Computed values

Formula  Space group  System  Functional  Remark  Result  lab value
stannite-type copper cobalt tin sulfide  -  -  DFT (PBEsol)  not the ground state; without LO-TO splitting  maximum zone-center phonon frequency (no LO-TO splitting) 338 cm^-1  -
Na2BaO2  P-3m1  -  RPA@r²SCAN  -  formation energy from the elements -2.0 eV per atom  -
alpha-Sr2VO4  I4/mmm  -  DFT (PBEsol)  -  average volume per atom 13 Å³/atom  volume 13.22 Å³/atom (diffraction)
Ge5SSe2Te2  R3m  -  HSE06 hybrid DFT  -  average volume per atom 24 Å³/atom  -
IrNiSi2  Pmn2_1  -  r2SCAN meta-GGA  -  formation energy from the elements -0.6 eV per atom  -
InAl2P2As  I-4m2  on the lattice of GaAl2P2As  HSE06 hybrid DFT  -  computed minimum vertical band gap 2.421 eV  -
Ca2Rh3As  R-3m  +1% biaxial strain in the (0001) plane, other dimensions held  HSE06 hybrid DFT  -  density of electronic states g(E) within roughly 0.2 eV on either side of the Fermi level 0.390 states/eV per atom; energy relative to the unstrained structure 3.056 meV per atom; avg. in-plane stress (+ = tension) 2.625 GPa  -
KCuC2  P4/mmm  -  DFT (PBEsol)  -  formation energy from the elements 0.4 eV per atom  -
CaSr2As2  P-3m1  -  PET-MAD-S 1.6 (machine-learned potential)  -  minimum optical phonon frequency ω_min at the Γ point (imaginary modes negative) 88.45 cm^-1  -
Na2Au2Ba2TeSe3  P1  -  DFT-LDA  -  computed VBM–CBM gap 1.8 eV  -
HfNi2B2  I4/mmm  -  r2SCAN meta-GGA  -  phonon-induced electrical resistivity parallel to the basal plane at 300 K 20.49 μΩ-cm; phonon-limited electrical resistivity ρc at 300 K 7.754 μΩ-cm; dimensionless electron–phonon coupling λel-ph 0.304; electronic mean free path ℓ at 300 K 9.257 nm  -
ScIn2N3  P-3m1  -2.25% biaxial strain in the (0001) plane  r²SCAN+rVV10  -  computed VBM–CBM gap 1.7 eV  -
BeZn3S4  I-42m  -  DFT (PBEsol)  -  average volume per atom 18 Å³/atom  -
TiGe  Cmcm  -  PBEsol+DMFT  -  largest persistent d-electron local moment in the paramagnet 0.097 μ_B; maximum instantaneous local moment of a d shell 1.644 μ_B; quasi-particle mass in units of the bare band mass 1.170  -
TaNi  P4/nmm  -  HSE06 hybrid DFT  -  formation energy from the elements -0.3 eV per atom  -
SrAuZn2Sn  Imm2  -  r²SCAN+rVV10+SOC  -  formation energy from the elements -0.5 eV per atom  -